Computed values

When zinc-blende InP (space group F-43m) (-2% biaxial strain in the (110) plane) is calculated with HSE, the lowest zone-centre optic mode frequency (negative when imaginary) is 307.8 cm-1. We ran GGA-PBEsol on CsMgP (space group P4/nmm) and found that its V/N is 28.0 Å3/atom. We ran r²SCAN on La$_5$AgS$_8$ (space group F$\bar{4}$3m, no. 216) and found that its V/N is 30.4 Å3/atom. When ordered Cs$_{0.5}$K$_{0.25}$Rb$_{0.25}$AuSe (space group Imm2, no. 44) (+1% uniaxial strain along [100]) is calculated with TASK, the calculated electronic band gap is 3.14 eV. We ran r²SCAN on MgTe (space group Cmc2$_1$, no. 36) and found that its calculated electronic band gap is 3.16 eV. Experiment gives MgTe (phase not stated) a band gap of 3.49 eV. We ran r²SCAN on Zr$_2$VRe (space group R$\bar{3}$m, no. 166) and found that its shear sound speed (polycrystalline) is 2.695 km/s and its elastic-constant Debye temperature T$_D$ is 339.5 K. When MnAlGe (space group I4mm, no. 107) is calculated with HSE, the lowest zone-centre optic mode frequency (negative when imaginary) is 221.0 cm-1. When Hf3TiC2N2 (space group Pmm2) is calculated with GGA-PBEsol (remark: without LO-TO splitting), the highest phonon wavenumber at q = 0 (without LO–TO splitting) is 688 cm-1. We ran HSE on TaMo$_2$C$_3$ (space group P$\bar{6}$m2, no. 187) (remark: doubtful: it includes the strain energy of another functional's geometry) and found that its formation enthalpy is -0.20 eV atom⁻¹. When LaPdZnSi$_2$ (space group I$\bar{4}$m2, no. 119) (on the lattice of LaPdZnGe2) is calculated with r²SCAN, the lowest zone-centre optic mode frequency (negative when imaginary) is 72.31 cm-1. We ran RPA@PBEsol on Co$_2$NiAl$_3$ (space group P4/mmm, no. 123) (remark: doubtful: it includes the strain energy of another functional's geometry) and found that its formation enthalpy is -0.51 eV atom⁻¹. When MgCaO$_2$ (space group Pmmn, no. 59) is calculated with r²SCAN, the density is 3.447 g/cm3, the ⟨d$_{NN}$⟩ is 2.171 Å, the unit-cell parameter a is 3.147 Å, the b is 4.608 Å, the lattice parameter c is 6.405 Å and the mean distance between the calcium site and the 6 closest atoms is 2.338 Å. We ran PET-MAD-S 1.6 (machine-learned potential) on Al$_6$N$_2$P$_3$As (space group P3m1, no. 156) and found that its V/N is 17.2 Å3/atom. We ran GGA-PBEsol on wolframite-type NiMoO$_4$ (+2.4% uniaxial strain along [100], other dimensions held) (remark: not the ground state; without LO-TO splitting) and found that its highest phonon wavenumber at q = 0 (without LO–TO splitting) is 771 cm-1. Experiment gives unstrained NiMoO4 (P2/c) a highest zone-centre phonon of 852 cm⁻¹ (polycrystal, 295 K, Raman spectroscopy). When ZnBeSi$_2$As$_4$ (space group I$\bar{4}$, no. 82) is calculated with DFT-LDA (remark: doubtful), the m$_e$* is 0.30 mₑ. When CoB (space group Cmcm, no. 63) (+1.12% shear strain between [010] and [100]) is calculated with r²SCAN, the electronic DOS in a window of about ±0.2 eV centered on the Fermi energy is 0.322 states/eV per atom, the average electron speed at the Fermi level is 3.318 10⁵ m/s, the strain energy is 0.497 meV/atom and the shearing stress (τ) is 1.881 GPa. We ran HSE06+D3(BJ) on ZnPSe2S (space group P-1) and found that its formation enthalpy is -0.47 eV atom⁻¹. We ran HISS on PtTe$_2$ (space group Pnnm, no. 58) and found that its electronic DOS in a window of about ±0.2 eV centered on the Fermi energy is 0.552 states/eV per atom. When ordered Pb$_2$ZnSe$_{2.5}$Te$_{0.5}$ (space group P$\bar{3}$m1, no. 164) is calculated with MACE-MPA-0 (machine-learned potential), the formation enthalpy is -0.46 eV atom⁻¹. We ran MS2 on HfRu$_3$B (space group Pm$\bar{3}$m, no. 221) and found that its electronic DOS in a window of about ±0.2 eV centered on the Fermi energy is 0.364 states/eV per atom. When Cs$_2$WO$_2$S$_2$ (space group C2/c, no. 15) is calculated with GGA-PBEsol (remark: without LO-TO splitting), the highest phonon wavenumber at q = 0 (without LO–TO splitting) is 887 cm-1. We ran BEEF-vdW on ScSBr (space group C2/m, no. 12) and found that its V/N is 30.9 Å3/atom. When Sr$_3$BeN$_2$O (space group P4/mmm, no. 123) is calculated with r²SCAN, the calculated electronic band gap is 1.51 eV. We ran r²SCAN on CrTiAs$_2$ (space group P$\bar{3}$m1, no. 164) and found that its electronic DOS in a window of about ±0.4 eV centered on the Fermi energy is 0.548 states/eV per atom, its maximum phonon frequency at Γ (simulation cell) is 306.8 cm-1 and its largest single-site spin moment (m$_{max}$) is 3.026 μB.